Calculated properties

Compound; Space group; Case; Theory; Remark; Result; measured
NbZrGe2O8; Pmm2; -; PBE+D3(BJ); doubtful; N(E) within ~0.4 eV of EF 0.202 states/eV per atom; -
Rb2Co4O7; C2/m; -; r²SCAN; -; total magnetic moment per atom 0.0 μB per atom; -
CdZnSe2; P3m1; +1.5% uniaxial strain along [0001]; GLLB-SC; -; hole conductivity effective mass (directional harmonic mean) 0.299 m0; -
Ti4Fe2O; C2/m; -; PBE; doubtful; "distance from iron to the closest atom in its first coordination shell 1.926 Å; maximum distance from Fe to its first-shell neighbors 1.926 Å"; -
ReRu2Si; Fm-3m; -; PBE; without LO-TO splitting; top zone-centre optical mode 216 cm^-1; -
HfZrS4; P-4m2; -; PET-OMAD-S (machine-learned potential); -; softest optical mode frequency at q = 0 (negative if unstable) -62.29 cm^-1; -
TaVSe5; Pm; -; PBE+D3(BJ); -; "lattice parameter along the a axis 6.401 Å; lattice parameter b 3.765 Å; unit cell dimension c 8.471 Å; density 5.407 g/cm³; ⟨dNN⟩ 2.315 Å; conventional unit cell angle β 109.5 degrees"; -
Zr2OsCu; P4/mmm; +1.6% uniaxial strain along [110]; PBE; -; mean transverse normal strain -0.549 %; -
Pb2GeSiO8; Cmm2; -; MACE-MPA-0 (machine-learned potential); without LO-TO splitting; top zone-centre optical mode 697 cm^-1; -
VW3; Cmmm; -1% biaxial strain in the (001) plane; PBEsol; -; calculated energy band gap 0.0 eV; -
Pb6SnS7; R-3; -; SevenNet-0 (machine-learned potential); -; atomic volume 27 Å³/atom; -
HfZrC2; R-3m; -; MACE-MPA-0 (machine-learned potential); -; formation energy -1.0 eV per atom; -
cubic CaZrO3; Pm-3m; -; GW (G0W0@PBE); -; calculated energy band gap 4.9 eV; -
Ba2SnTiO6; P4/mmm; -3% biaxial strain in the (110) plane; PBEsol; -; strain component in the direction normal to (110) 2.207 %; -
MgCdCo4O6; P3m1; +2.25% biaxial strain in the (0001) plane; PBE; -; total magnetic moment per atom 1.0 μB per atom; -
B4N3P; P-6m2; -; PBE+D3(BJ); -; formation energy -0.3 eV per atom; -
In3GaSe4; I422; -1.2% biaxial strain in the (110) plane; PBEsol; -; atomic volume 25 Å³/atom; -
BaSrHfTiO6; Pmmm; -3% uniaxial strain along [001]; PBE+U; -; atomic volume 13 Å³/atom; -
Ge5S2Se3; Immm; at 0.5 GPa; PBEsol; -; "maximum distance from S to its first-shell neighbors 2.731 Å; relative change in volume ΔV/V0 -0.699 %"; -
In2AsSb; R3m; +1% uniaxial strain along [1-100]; PBE; -; calculated energy band gap 0.0 eV; InAs0.50Sb0.50 (alloy, zinc blende, F-43m): band gap = 0.11 eV (film, 5 K, magneto-infrared transmission)
YSb; Fm-3m; on the lattice of YAs; PW91; without LO-TO splitting; top zone-centre optical mode 221 cm^-1; -
Pb2SnTiO6; P4/mmm; -; GLLB-SC; -; calculated energy band gap 4.1 eV; -
GeSb2Se4; I-4m2; at 4 GPa; LDA; -; atomic volume 23 Å³/atom; -
RbAu; Pm-3m; -; PBEsol; doubtful: the gap is so narrow that the bands may be crossed or inverted; calculated energy band gap 0.0 eV; -
SnGe2SiO8; C2; -; SevenNet-0 (machine-learned potential); -; "modulus of rigidity (Hill average) 20.16 GPa; E_VRH 42.44 GPa; Hill-averaged Poisson ratio 0.052; aggregate compressional wave velocity VP 3.473 km s⁻¹; shear sound speed (polycrystalline) 2.387 km s⁻¹; Debye temperature from elastic constants 304.4 K"; -
NiSi2; Fm-3m; -; WC; -; atomic volume 13 Å³/atom; volume = 13.17 Å³/atom (diffraction)
ScTaO4; Cmc21; -; LDA; -; calculated lowest direct bandgap 3.519 eV; -
LaYO3; P3m1; +1.5% biaxial strain in the (10-10) plane; PBE; -; "E_strain 1.292 meV/atom; ⟨σ∥⟩ (tension positive) 0.981 GPa"; -
AlPb2NbO6; Pmm2; -; PBE; -; "lattice parameter along the a axis 3.958 Å; lattice parameter b 7.883 Å; unit cell dimension c 4.067 Å; density 8.250 g/cm³; ⟨dNN⟩ 2.040 Å"; -
PNb2VO10; Pm; -; SevenNet-0 (machine-learned potential); -; atomic volume 14 Å³/atom; -
In3Ga3Se4Te2; -; two-dimensional (2D) nanosheet; HSE06@PBE; -; calculated energy band gap 2.0 eV; -
Ca2CuFeO4; P4/mmm; +3.6% biaxial strain in the (001) plane; SevenNet-l3i5 (machine-learned potential); -; "E_strain 36.44 meV/atom; ⟨σ∥⟩ (tension positive) 12.58 GPa"; -